DFT results

Formula, Symmetry, System, Method, Workfunction [eV], measured
BaCu, R-3m, "(11-20) surface, 4.4 Å film", HSE06, 2.39, BaCu (P63/mmc): work function 2.5 eV
TiRh2, Cmmm, "(010) surface, 11.8 Å film", rev-vdW-DF2, 5.04, -
SrCuO2, Cmcm, "(100) surface, 8.9 Å film", HSE06, 2.75, -
ordered Sn0.5Ge1.5C (11-20) surface, P3m1, film thickness 7.2 Å, GAM, 4.47, -